Simulation summary

Compound	Space group	Case	Functional	Result	measured
B1 HfN	-	-	PBE	density of states within about 0.4 eV of the Fermi energy 0.316 states/eV per atom; G$_{VRH}$ 153.2 GPa; Hill Young's modulus E$_H$ 385.2 GPa; elastic stiffness coefficient c$_{11}$ 571.3 GPa; elastic stiffness coefficient c$_{12}$ 111.4 GPa; elastic stiffness coefficient c$_{44}$ 116.0 GPa	shear modulus 202 GPa (cubic), Young's modulus 530 GPa (fcc), C11 679 GPa (295 K, neutron scattering), C12 119 GPa (295 K, neutron scattering), C44 150 GPa (rock salt)
TiTaRu4Al2	R-3m	(11-20) surface, 4.3 Å film	PBEsol	mean NN distance 2.489 Å; film thickness measured between the outermost atomic centers 2.261 Å; minimum atomic pair distance r$_{min}$ 2.428 Å	-